DFT results

| compound | symmetry | system | method | remark | result | measured |
|---|---|---|---|---|---|---|
| Ba₂Bi₃ | Immm, orthorhombic | - | r2SCAN meta-GGA | without LO-TO splitting | highest optical phonon frequency at Γ 104 cm^-1 | - |
| VIr₇ | Fm-3m, cubic | - | GFN1-xTB (tight binding) | - | mean atomic volume 13.9 Å³/atom | - |
| YMnFeSi₂ | I-4m2, tetragonal | - | r2SCAN meta-GGA | doubtful | mean atomic volume 15.4 Å³/atom | - |
| MnPt₅ | Cmmm, orthorhombic | - | r2SCAN+rVV10 | - | magnetic moment per atom 0.86 μB/atom | - |
| Y₂Sc₄In₂PN | I4/mmm, tetragonal | - | DFT (PBEsol) | doubtful: the cell and its end members may not have kept one structure | E_mix (ref. YSc₂InN and YSc₂InP, both P4/mmm) -8.202 meV per atom | - |
| Ti₃VNiZn | Imm2, orthorhombic | - | DFT-LDA | - | density of states within about 0.4 eV of the Fermi energy 1.054 states/eV per atom | - |
| MgCdS₂ | R-3m, rhombohedral | - | DFT-LDA | - | mean atomic volume 22.9 Å³/atom | - |
| HfNbC₂ | R-3m, rhombohedral | biaxial ε∥ = +3%, (11-20) plane | rSCAN | - | average Fermi velocity 6.256 10⁵ m/s | - |
| L12-ordered PtFe₃ | - | - | r2SCAN meta-GGA | - | mean atomic volume 13.1 Å³/atom | volume = 12.97 Å³/atom (diffraction) |
| In₄AlN₄Sb | R3m, rhombohedral | - | HSE06 hybrid DFT | - | density of states within about 0.2 eV of the Fermi energy 0.086 states/eV per atom | - |
| BiScF₆ | R-3, rhombohedral | - | PET-MAD-S 1.6 (machine-learned potential) | - | softest optical mode frequency at q = 0 (negative if unstable) -26.40 cm^-1 | - |
| Fr2MnCl6 | Fm-3m | - | r2SCAN meta-GGA | - | largest atomic spin magnetic moment 3.007 μB | - |
| NOCl | P2₁/c, monoclinic | external pressure of 6 GPa | vdW-DF3-opt1 | - | mean atomic volume 14.2 Å³/atom | - |
| ZrS₂ | R-3m, rhombohedral | biaxial ε∥ = -1%, (0001) plane | r2SCAN+D3(BJ) | - | relative change in the (0001) interplanar spacing 0.482 % | - |
| Lu₃GeS₂ | P-3m1, trigonal | - | r2SCAN+D3(BJ)-ATM+SOC | - | heat of formation -1.81 eV per atom | - |
| MoZnAl₂ | I4/mmm, tetragonal | - | SevenNet-l3i5 (machine-learned potential) | without LO-TO splitting | highest optical phonon frequency at Γ 320 cm^-1 | - |
| ZrNb₂W₃ | P4/mmm, tetragonal | cell parameters taken from MoNb₂W₃ | DFT (PBEsol) | - | density of states within about 0.2 eV of the Fermi energy 0.895 states/eV per atom | - |
| Ba₂SrMg₂P₄ | C2/m, monoclinic | - | HSE06 hybrid DFT | - | calculated band gap Eg 0.82 eV | - |
| MgI₂ | R-3m, rhombohedral | - | DFT-LDA | - | calculated band gap Eg 3.23 eV | - |
| MgSnS2 | P3m1 | - | revM06 | - | calculated minimum vertical band gap 3.525 eV | - |
| β-Sn | I4₁/amd, tetragonal | under uniaxial strain of +3% in the [110] direction, other dimensions fixed | HSE06 hybrid DFT | - | calculated band gap Eg 0.00 eV | unstrained Sn (I41/amd): band gap = 0 eV (a metal, no gap) |
| Sr₃ZnO₄ | I-42m, tetragonal | - | DFT (PBEsol) | - | heat of formation -2.35 eV per atom | - |
| Cs₆Te₂SeS | P3, trigonal | - | PET-MAD-S 1.6 (machine-learned potential) | - | mean atomic volume 47.2 Å³/atom | - |
| Y₂Ge | R-3m, rhombohedral | - | rev-vdW-DF2 | without LO-TO splitting | highest optical phonon frequency at Γ 175 cm^-1 | - |